Relaxed structures from a DFT study of interstitial H in GeO2 (P42/mnm)

They can include metastable forms, forms that only their symmetry keeps from distorting, and reference structures, such as a clean host or a free molecule. Many lattices were held, and may come from another functional.

A supercell with the defect (24 Ge, 1 H and 48 O atoms, charge +1), relaxed in r2SCAN:
73
Lattice="-8.8416 0 0 0 -8.8416 0 -4.4208 -4.4208 8.6625" pbc="T T T"
Ge -8.835 -8.836 0.004
O -7.486 -7.465 0.008
O -3.084 -7.485 0.002
O -1.341 -5.786 0.007
O -7.492 -3.066 0.002
O -5.766 -1.355 0
O -1.348 -1.358 0.012
Ge -6.572 -6.578 1.389
Ge -2.216 -6.638 1.44
O -3.55 -5.277 1.447
O -5.284 -3.581 1.442
O -0.873 -3.568 1.439
Ge -6.614 -2.215 1.438
Ge -2.24 -2.225 1.431
O -3.567 -0.848 1.443
O -5.318 -7.986 1.459
O -0.867 -8.012 1.461
O -7.961 -5.264 1.451
O -7.967 -0.85 1.455
O -10.228 -10.249 2.888
O -5.762 -10.2 2.887
Ge -8.921 -8.983 2.888
Ge -4.421 -8.844 2.887
O -3.077 -7.481 2.887
O -7.641 -7.383 2.888
H -8.426 -6.775 2.889
O -10.113 -5.826 2.887
O -5.769 -5.791 2.887
Ge -8.84 -4.358 2.888
Ge -4.412 -4.419 2.888
O -3.087 -3.07 2.888
O -7.492 -3.047 2.888
O -7.967 -9.692 4.32
O -3.567 -9.69 4.332
O -9.708 -8.012 4.314
O -5.317 -7.985 4.316
Ge -2.216 -6.638 4.335
O -7.961 -5.264 4.324
O -3.55 -5.277 4.328
O -9.715 -3.568 4.336
O -5.284 -3.58 4.333
Ge -6.614 -2.215 4.337
Ge -2.24 -2.225 4.344
Ge -6.571 -6.578 4.386
O -10.19 -10.199 5.763
O -5.766 -10.197 5.775
Ge -8.835 -8.836 5.772
Ge -4.428 -8.84 5.779
O -7.486 -7.465 5.767
O -3.084 -7.485 5.773
O -10.183 -5.786 5.768
O -5.742 -5.76 5.807
Ge -8.841 -4.422 5.779
Ge -4.405 -4.412 5.786
O -7.492 -3.065 5.773
O -3.079 -3.066 5.779
O -9.71 -12.407 7.217
O -5.277 -12.402 7.227
Ge -6.631 -11.055 7.22
Ge -11.05 -11.046 7.205
O -12.398 -9.696 7.217
O -7.966 -9.688 7.209
O -9.697 -7.981 7.21
O -5.289 -7.986 7.221
Ge -11.052 -6.634 7.218
Ge -6.629 -6.625 7.232
O -12.387 -5.267 7.228
O -7.977 -5.275 7.22
O -10.162 -10.181 8.631
Ge -8.826 -8.833 8.652
Ge -4.42 -8.843 8.659
O -7.5 -7.486 8.658
Ge -8.849 -4.42 8.659

A supercell with the defect (64 Ge, 1 H and 128 O atoms, charge +1), relaxed in r2SCAN:
193
Lattice="-8.8416 -8.8416 0 8.8416 -8.8416 0 0 -8.8416 11.55" pbc="T T T"
O 1.352 -16.312 0.004
O -1.334 -14.627 0.007
Ge -4.413 -13.265 0.001
O -3.07 -11.906 0.005
O 1.351 -11.909 0
O -5.775 -10.192 0.005
O -1.354 -10.19 0.003
Ge 0 -8.838 0.001
Ge 4.424 -8.842 -0.001
O -3.086 -7.486 0.003
O 1.354 -7.489 0.005
O 5.778 -7.492 0
O -1.357 -5.774 0.001
O 3.079 -5.774 0.008
Ge 0 -4.425 0.001
O 1.35 -3.068 0.004
O -1.347 -1.36 0.005
Ge -2.211 -15.479 1.439
Ge 2.267 -15.419 1.385
O 0.88 -14.105 1.449
O -5.272 -12.411 1.446
O -0.864 -12.403 1.44
O 3.553 -12.413 1.441
Ge -6.62 -11.068 1.444
Ge 6.608 -11.081 1.427
Ge -2.218 -11.04 1.443
Ge 2.216 -11.04 1.437
O -3.574 -9.687 1.442
O 0.859 -9.698 1.444
O 5.285 -9.706 1.444
O -0.864 -7.982 1.445
O 3.57 -7.985 1.445
Ge -2.215 -6.633 1.443
Ge 2.214 -6.632 1.446
O -3.574 -5.283 1.441
O 0.859 -5.281 1.446
O -0.867 -3.57 1.443
O -0.862 -16.856 1.459
O -3.537 -14.116 1.452
O -7.97 -9.697 1.455
O -5.323 -7.983 1.458
Ge -0.082 -17.831 2.888
O -3.06 -16.329 2.887
O 1.198 -16.226 2.888
H 0.412 -15.619 2.888
O -1.26 -14.668 2.888
O 3.064 -14.629 2.888
Ge -4.414 -13.266 2.887
Ge 4.424 -13.257 2.888
Ge 0.007 -13.192 2.888
O -7.495 -11.91 2.887
O -3.071 -11.902 2.888
O 1.357 -11.892 2.887
O 5.758 -11.922 2.888
O 7.455 -10.253 2.888
O -5.77 -10.197 2.888
O -1.355 -10.191 2.888
O 3.076 -10.195 2.888
Ge -4.422 -8.841 2.887
Ge 0.001 -8.837 2.888
Ge 4.422 -8.845 2.887
O -3.086 -7.485 2.887
O 1.355 -7.49 2.887
O -1.361 -5.774 2.888
O 3.078 -5.775 2.887
Ge -0.004 -4.43 2.887
O 0.871 -18.538 4.32
O -0.862 -16.856 4.316
O 3.519 -16.825 4.317
Ge -2.211 -15.48 4.336
O -3.537 -14.116 4.323
O 0.88 -14.105 4.326
O 5.267 -14.124 4.335
O -5.272 -12.411 4.329
O -0.864 -12.403 4.335
O 3.552 -12.413 4.334
O 7.975 -12.411 4.332
Ge -6.62 -11.068 4.331
Ge 6.608 -11.081 4.348
Ge -2.218 -11.04 4.332
Ge 2.216 -11.04 4.338
O -3.574 -9.687 4.333
O 0.859 -9.698 4.331
O 5.285 -9.706 4.331
O -0.864 -7.982 4.33
O 3.569 -7.985 4.33
Ge -2.215 -6.633 4.332
Ge 2.214 -6.632 4.329
O 0.859 -5.281 4.33
Ge 2.267 -15.419 4.391
O -1.347 -19.043 5.77
Ge -4.417 -17.684 5.776
Ge 0.004 -17.685 5.777
Ge 4.412 -17.682 5.781
O -3.063 -16.333 5.775
O 1.352 -16.313 5.771
O 5.755 -16.327 5.772
O -5.763 -14.615 5.767
O -1.333 -14.627 5.768
O 3.088 -14.6 5.813
O 7.484 -14.616 5.774
Ge -4.413 -13.265 5.774
Ge 0.001 -13.258 5.782
Ge 4.431 -13.25 5.787
O -7.491 -11.91 5.771
O -3.07 -11.906 5.77
O 1.351 -11.909 5.775
O 5.768 -11.913 5.789
O -5.775 -10.192 5.77
O -1.354 -10.19 5.772
O 3.075 -10.194 5.778
Ge 0 -8.838 5.774
O 1.354 -7.489 5.77
Ge 0 -4.425 5.774
O -0.86 -21.246 7.217
Ge -2.202 -19.888 7.228
Ge 2.212 -19.896 7.218
O -3.556 -18.542 7.218
O 0.864 -18.536 7.215
O -5.277 -16.825 7.216
O -0.855 -16.826 7.216
O 3.554 -16.824 7.221
Ge -6.627 -15.471 7.208
Ge -2.205 -15.473 7.221
Ge 2.204 -15.475 7.244
Ge 6.629 -15.473 7.219
O -7.98 -14.121 7.215
O -3.552 -14.119 7.214
O 0.863 -14.119 7.222
O 5.285 -14.116 7.226
O -5.277 -12.404 7.213
O -0.861 -12.406 7.218
O 3.563 -12.399 7.226
Ge 2.209 -11.05 7.223
Ge -2.211 -11.049 7.216
O -3.564 -9.698 7.218
O 0.859 -9.699 7.216
O -0.862 -7.983 7.216
Ge 0 -22.103 8.659
O 1.349 -20.75 8.659
O -3.067 -20.748 8.666
O -1.347 -19.033 8.667
O 3.069 -19.033 8.66
Ge -4.42 -17.684 8.66
Ge 0 -17.683 8.666
Ge 4.422 -17.684 8.665
O -7.493 -16.332 8.651
O -3.069 -16.332 8.661
O 1.348 -16.332 8.674
O 5.772 -16.332 8.663
O -5.769 -14.614 8.652
O -1.347 -14.617 8.662
O 3.072 -14.614 8.673
O 7.495 -14.617 8.663
Ge -4.417 -13.259 8.657
Ge 0 -13.262 8.666
Ge 4.424 -13.259 8.668
O -3.066 -11.907 8.659
O 1.349 -11.909 8.665
O -1.347 -10.191 8.658
O 3.069 -10.192 8.665
Ge 0 -8.841 8.659
O 0.863 -22.96 10.103
O -0.861 -21.247 10.107
O 3.563 -21.241 10.099
Ge -2.211 -19.891 10.11
Ge 2.21 -19.892 10.102
O -3.564 -18.539 10.107
O 0.859 -18.541 10.109
O 5.285 -18.542 10.107
O -5.288 -16.824 10.104
O -0.862 -16.825 10.109
O 3.565 -16.825 10.109
O 7.987 -16.826 10.109
Ge -6.638 -15.475 10.081
Ge -2.213 -15.474 10.106
Ge 2.215 -15.471 10.117
Ge 6.636 -15.473 10.104
O -3.557 -14.116 10.099
O 0.861 -14.121 10.111
O 5.289 -14.119 10.111
O -0.86 -12.404 10.108
O 3.565 -12.404 10.112
Ge 2.211 -11.054 10.107
Ge -2.202 -11.046 10.097
O 0.864 -9.695 10.11
Ge 0.001 -22.1 11.543
O 3.075 -19.036 11.547
Ge -4.43 -17.682 11.544
O -5.754 -14.6 11.512
Ge -4.411 -13.25 11.538
O -3.073 -11.913 11.536
Ge 0.003 -8.843 11.548

A supercell with the defect (24 Ge, 1 H and 48 O atoms, charge +1), relaxed in HSE06:
73
Lattice="-8.834 0 0 0 -8.834 0 -4.417 -4.417 8.6365" pbc="T T T"
Ge -8.827 -8.828 0.004
O -7.475 -7.458 0.008
O -3.078 -7.478 0.002
O -1.341 -5.781 0.007
O -7.483 -3.063 0.002
O -5.762 -1.355 0
O -1.349 -1.358 0.012
Ge -6.564 -6.572 1.384
Ge -2.213 -6.632 1.436
O -7.955 -5.26 1.447
O -3.548 -5.272 1.443
O -5.277 -3.578 1.438
O -0.869 -3.566 1.436
Ge -6.607 -2.213 1.434
Ge -2.238 -2.224 1.426
O -3.565 -0.848 1.438
O -5.31 -7.978 1.454
O -0.863 -8.006 1.457
O -7.963 -0.85 1.451
O -10.22 -10.24 2.879
O -5.759 -10.192 2.879
Ge -8.915 -8.977 2.879
Ge -4.417 -8.836 2.879
O -3.072 -7.475 2.879
O -7.631 -7.376 2.879
H -8.412 -6.77 2.881
O -10.108 -5.821 2.879
O -5.765 -5.787 2.879
Ge -8.83 -4.355 2.879
Ge -4.406 -4.414 2.879
O -3.081 -3.067 2.879
O -7.483 -3.045 2.879
O -7.963 -9.684 4.307
O -3.565 -9.681 4.319
O -9.697 -8.006 4.301
O -5.309 -7.978 4.304
Ge -2.213 -6.632 4.322
O -7.955 -5.26 4.311
O -3.549 -5.272 4.315
O -9.703 -3.566 4.322
O -5.276 -3.577 4.32
Ge -6.607 -2.213 4.324
Ge -2.238 -2.224 4.332
Ge -6.564 -6.573 4.374
O -10.183 -10.191 5.745
O -7.475 -7.458 5.749
O -5.762 -10.188 5.757
Ge -8.827 -8.828 5.754
Ge -4.423 -8.833 5.762
O -3.078 -7.478 5.755
O -10.175 -5.782 5.751
O -5.738 -5.755 5.789
Ge -8.832 -4.419 5.761
Ge -4.4 -4.408 5.768
O -7.483 -3.063 5.755
O -3.074 -3.063 5.762
O -9.699 -12.397 7.195
O -5.269 -12.392 7.206
Ge -11.04 -11.037 7.184
Ge -6.624 -11.045 7.198
O -12.388 -9.687 7.196
O -7.961 -9.679 7.187
O -9.686 -7.975 7.188
O -5.281 -7.98 7.199
Ge -11.041 -6.628 7.196
Ge -6.623 -6.62 7.21
O -12.378 -5.262 7.207
O -7.971 -5.27 7.198
O -10.155 -10.172 8.605
Ge -8.818 -8.826 8.626
Ge -4.415 -8.836 8.633
O -7.491 -7.48 8.632
Ge -8.84 -4.416 8.632

A supercell with the defect (24 Ge, 1 H and 48 O atoms, charge +1), relaxed in PBEsol:
73
Lattice="-8.8986 0 0 0 -8.8986 0 -4.4493 -4.4493 8.7285" pbc="T T T"
Ge -8.892 -8.894 0.003
O -7.535 -7.51 0.007
O -3.104 -7.529 0.002
O -1.347 -5.828 0.006
O -7.54 -3.082 0.003
O -5.8 -1.368 0
O -1.355 -1.371 0.012
Ge -6.619 -6.621 1.401
Ge -6.653 -2.229 1.449
Ge -2.254 -2.239 1.442
O -0.874 -8.071 1.469
O -5.355 -8.042 1.471
Ge -2.226 -6.683 1.45
O -8.01 -5.29 1.461
O -3.567 -5.307 1.46
O -5.318 -3.609 1.453
O -0.88 -3.596 1.451
O -8.013 -0.851 1.465
O -3.588 -0.849 1.454
O -10.29 -10.319 2.909
O -5.795 -10.271 2.909
Ge -8.973 -9.039 2.909
Ge -4.449 -8.899 2.909
O -3.095 -7.524 2.91
O -7.709 -7.417 2.909
H -8.517 -6.8 2.911
O -10.15 -5.887 2.91
O -5.805 -5.834 2.909
Ge -8.893 -4.381 2.91
Ge -4.438 -4.448 2.91
O -7.538 -3.061 2.909
O -3.106 -3.085 2.91
O -9.773 -8.071 4.35
O -5.353 -8.041 4.348
O -8.013 -9.749 4.354
O -3.587 -9.747 4.365
Ge -11.125 -6.684 4.369
Ge -6.618 -6.621 4.417
O -8.01 -5.291 4.358
O -3.567 -5.307 4.359
O -9.779 -3.596 4.368
O -5.317 -3.609 4.366
Ge -6.654 -2.229 4.37
Ge -2.254 -2.239 4.378
O -10.254 -10.27 5.807
O -5.8 -10.267 5.819
Ge -8.891 -8.894 5.816
Ge -4.456 -8.896 5.822
O -7.535 -7.51 5.812
O -3.104 -7.53 5.817
O -10.246 -5.828 5.813
O -5.777 -5.802 5.849
Ge -8.897 -4.451 5.823
Ge -4.431 -4.443 5.829
O -7.54 -3.082 5.816
O -3.099 -3.083 5.823
O -9.772 -12.491 7.271
O -5.31 -12.487 7.281
Ge -11.121 -11.117 7.261
Ge -6.672 -11.127 7.275
O -12.476 -9.754 7.272
O -8.016 -9.748 7.265
O -9.759 -8.037 7.266
O -5.323 -8.041 7.276
Ge -11.121 -6.678 7.273
Ge -6.672 -6.668 7.286
O -12.465 -5.299 7.283
O -8.027 -5.305 7.276
O -10.226 -10.252 8.698
Ge -8.881 -8.892 8.719
Ge -4.448 -8.9 8.724
O -7.549 -7.531 8.724
Ge -8.906 -4.447 8.725
